Crystal & Space group & System & Method & Volume [Å³ per atom] & experimental value \\
\hline
trigonal Cr₂MoVN₄ & #156 & +0.8% (0001) biaxial strain & HSEsol+SOC & 8.4 & - \\
cubic YZrLi₂ & #225 & - & DFT-r2SCAN & 22.3 & - \\
hexagonal hafnium diboride & - & uniaxial strain ∥ [112̄0]: -1.5% & DFT-r2SCAN & 9.8 & unstrained HfB2 (P6/mmm): volume = 9.90 Å³/atom (diffraction) \\
Si & Ia-3 & at 2 GPa & DFT-r2SCAN & 18.0 & Si (Ia-3) at ambient pressure: volume = 18.26 Å³/atom (diffraction) \\